Mo₂ZrB₂ (I4/mmm) by DFT-r2SCAN -> E_f -0.46 eV atom⁻¹
ZrMg₂O₄ (C2/m) by DFT-PBEsol (remark: without LO-TO splitting) -> highest optical phonon frequency at Γ 709 cm^-1
Ni₃V (I4/mmm), at the lattice parameters of TaNi₃ by DFT (LDA) -> average Fermi velocity 2.456 10⁵ m/s, maximum site-projected spin moment 0.000 Bohr magnetons
ZnCuAgSiSe₄ (I-4), +1% equibiaxial strain in (100) by HSE12 -> volume per atom 23.0 Å^3/atom
Fr4SeS5 (Cm) by PET-MAD-S 1.6 (machine-learned potential) -> E_f -0.94 eV atom⁻¹
Rh₃Hf₂Y (P4/mmm) by HSEsol -> density of states within about 0.2 eV of the Fermi energy 0.526 states/eV per atom
ZnYSbS (R-3m) by HSE06+D3(BJ) -> E_f -1.28 eV atom⁻¹
Ta3Cr (Immm), on the lattice of V3Cr by HISS (remark: doubtful: it relaxed to a cell whose proportions differ from the given one's by over 8%) -> calculated band-gap energy 0.00 eV
ZnPdLa₂O₆ (R-3) by MACE-MPA-0+D3(BJ) (machine-learned potential) -> G_VRH 51.42 GPa, VRH Young's modulus 139.0 GPa, C11 231.7 GPa, C12 146.1 GPa, C13 111.5 GPa, C33 213.9 GPa
WTaCN (Pm) by DFT-PBEsol -> E_f -0.71 eV atom⁻¹
Ni₂PdHfGe₂ (P4mm), +2% equibiaxial strain in (001) by DFT-r2SCAN -> phonon contribution to the basal-plane electrical resistivity at 300 K 57.64 μΩ·cm, c-axis ρ_e-ph at 300 K 96.38 μΩ·cm, electron-phonon coupling constant λ 0.960, electron mean free path λ (300 K) 1.895 nm
InPtZrLi (F-43m), -1% equibiaxial strain in (001) by vdW-DF3-opt2 -> volume per atom 17.0 Å^3/atom
Y4Ir3Pd (P4/mmm) by DFT-HSE06 -> lowest zone-centre optic mode frequency (negative when imaginary) 82.23 cm^-1
Al4NSb3 (I-42m), +3% uniaxial strain along [110] by DFT-HSE06 -> volume per atom 23.0 Å^3/atom
BiCu₂Ca₂As (P-6m2) by DFT (LDA) -> density of states within about 0.2 eV of the Fermi energy 0.184 states/eV per atom
alpha-GaAgO₂ (R-3m), -1% [11-20] uniaxial strain by PET-OMAD-S (machine-learned potential) -> strain-induced change in total energy 0.763 meV per atom, applied uniaxial stress (σ > 0 for tension) -2.048 GPa
Hg₅CdSe₂Te₄ (Cm), pressure: 3 GPa by optB88-vdW -> calculated band-gap energy 0.00 eV
MgZnO2 (Pmmn), +0.75% biaxial strain in the (100) plane by DFT-HSE06 -> calculated band-gap energy 4.15 eV [measured: MgZnO2 (alloy, P63mc): band gap = 4.5 eV (film)]
Hf4PdPt3Ge4 (P-43m) by DFT-HSE06 -> calculated smallest valence-to-conduction band gap at the same k-point 1.193 eV
NiPtLa (Imma) by PET-OMat-S (machine-learned potential) (remark: without LO-TO splitting) -> highest optical phonon frequency at Γ 212 cm^-1
ordered Mg₀.₂₅Zn₀.₇₅O (Cmcm) by DFT-HSE06 -> calculated smallest valence-to-conduction band gap at the same k-point 3.189 eV [measured: Mg0.25Zn0.75O (alloy, P63mc): band gap = 3.83 eV (film, optical absorption)]
InTl₃La₆ (Pmm2) by PET-MAD-S 1.6 (machine-learned potential) (remark: without LO-TO splitting) -> highest optical phonon frequency at Γ 134 cm^-1
AlPGeS (P3m1) by r2SCAN+D3(BJ) -> calculated band-gap energy 1.14 eV
Rb₂H₂Te (C2/c), +0.8% equibiaxial strain in (100) by mBEEF -> volume per atom 32.1 Å^3/atom